Cr3Ge5Se2Te6 (Cm) | PET-OMat-S (machine-learned potential) | V/N 25.1 Å³/atom
tetragonal Ti$_{2}$TaMn (I4/mmm) | GGA-PBEsol | V/N 15.0 Å³/atom
orthorhombic InCuGeS$_{3}$ (Ama2) | GGA-PBEsol | V/N 19.0 Å³/atom
orthorhombic K$_{2}$CuC$_{2}$O$_{6}$ (Fdd2), pressurized to 9 GPa | CHGNet 0.3.0 (machine-learned potential) | V/N 11.7 Å³/atom; vs lab value: K2CuC2O6 (Fdd2) at ambient pressure: volume 14.11 Å³/atom (diffraction)
tetragonal Al$_{4}$GeSb$_{2}$Se (I$\bar{4}$2m) | LDA | V/N 25.7 Å³/atom
triclinic Sr$_{4}$PSbICl (P$\bar{1}$), ordered P$\bar{1}$ structure | SevenNet-l3i5+D3(BJ) (machine-learned potential) | V/N 34.3 Å³/atom
NaSnF2Br (P21/m) | GGA-PBEsol | V/N 20.4 Å³/atom
In4GaSb2As3 (Cm) | GGA-PBEsol | V/N 29.3 Å³/atom
MnRu5Si4 (P4/mmm) | r²SCAN (remark: not the ground state) | V/N 12.6 Å³/atom
rhombohedral Au$_{5}$In (R32) | r²SCAN | V/N 18.1 Å³/atom
AuCdSb (P213) | GGA-PBEsol | V/N 23.9 Å³/atom
cubic strontium boride (SrB$_{6}$) (Pm$\bar{3}$m) | r²SCAN | V/N 10.5 Å³/atom